{"formula": "CrPt5P", "sg": "P4/mmm", "case": "spins parallel", "xc": "v2-sregTM", "net magnetization [μB/atom]": 0.47}
{"formula": "SrCuSF", "sg": "P4/nmm", "case": "-2.4% uniaxial strain along [001]", "xc": "r2SCAN meta-GGA", "energy at which optical absorption first reaches 10 per micrometre [eV]": 3.183, "reflectance (589 nm) [%]": 18.53, "RI at 589 nm": 2.512, "k at 589 nm": 0.015, "RI at 193 nm": 1.985, "k at 193 nm": 0.834}
{"formula": "TiNb2Si2", "sg": "P4/mbm", "xc": "optB86b-vdW", "DOS within ~0.2 eV of EF [states/eV per atom]": 0.292}
{"formula": "PtPdSn4", "sg": "P4/mmm", "xc": "r2SCAN meta-GGA", "cell parameter a [angstrom]": 4.583, "lattice constant c [angstrom]": 6.507, "mass density [g/cm3]": 9.434, "average distance from each atom to its closest neighbor [angstrom]": 2.810}
{"formula": "Li2UO4", "sg": "Cmmm", "xc": "MACE-MPA-0 (machine-learned potential)", "remark": "doubtful: it relaxed to a cell whose proportions differ from the given one's by over 8%", "lowest optical phonon frequency at Γ (imaginary shown as negative) [1/cm]": -106.7}
{"formula": "WMo2S6", "case": "atomically thin sheet, +1.5% biaxial strain in its plane", "xc": "DFT (PBEsol)", "hole conductivity effective mass (directional harmonic mean) [m0]": 3.820, "energy difference ΔE with respect to the unstrained lattice [meV per atom]": 6.819, "average in-plane stress (tensile positive) [N/m]": 2.494}
{"formula": "CsNaOsO4", "sg": "I-4", "xc": "BLYP", "lowest optical phonon frequency at Γ (imaginary shown as negative) [1/cm]": 66.29}
{"formula": "Li4CrFe3O8", "sg": "P2/m", "case": "-0.8% biaxial strain in the (001) plane", "xc": "DFT-LDA", "net magnetization [μB/atom]": 0.88}
{"formula": "Mn4Rh4CoIr3Si4", "sg": "P-43m", "xc": "DFT-LDA", "computed energy gap [eV]": 0.00}
{"formula": "Ga2Al2PAs3", "sg": "P3m1", "xc": "WC", "computed energy gap [eV]": 1.04}
{"formula": "CaSn2Te3", "sg": "P-3m1", "case": "-1% biaxial strain in the (0001) plane", "xc": "HSE06 hybrid DFT", "cell parameter a [angstrom]": 4.467, "lattice constant c [angstrom]": 11.21, "mass density [g/cm3]": 5.659, "average distance from each atom to its closest neighbor [angstrom]": 3.181, "minimum distance from Sn to its nearest neighbors [angstrom]": 3.173, "maximum distance from Sn to its first-shell neighbors [angstrom]": 3.193}
{"formula": "C5H5Br5", "sg": "P2_1/c", "xc": "r2SCAN+D3(BJ)", "atomic volume [Å3/atom]": 16.3, "experiment": "volume 16.50 Å³/atom (150 K, diffraction)"}
{"formula": "VCu2Ge", "sg": "I4/mmm", "case": "+1% uniaxial strain along [110]", "xc": "r2SCAN meta-GGA", "cell parameter a [angstrom]": 3.604, "lattice constant c [angstrom]": 7.996, "mass density [g/cm3]": 8.015, "average distance from each atom to its closest neighbor [angstrom]": 2.537, "minimum distance from Ge to its nearest neighbors [angstrom]": 2.537, "maximum distance from Ge to its first-shell neighbors [angstrom]": 2.691}
{"formula": "Li2ZnSiS2Te2", "sg": "C2", "xc": "SG4", "heat of formation [eV/atom]": -0.67}
{"formula": "Ti3Pt3Ge2Si", "sg": "Imm2", "case": "+1.6% biaxial strain in the (001) plane", "xc": "DFT (PBEsol)", "remark": "doubtful", "average electron effective mass [m0]": 0.51}
{"formula": "K3CeP2S8", "sg": "P2_1/c", "xc": "HSE06 hybrid DFT", "net magnetization [μB/atom]": 0.07}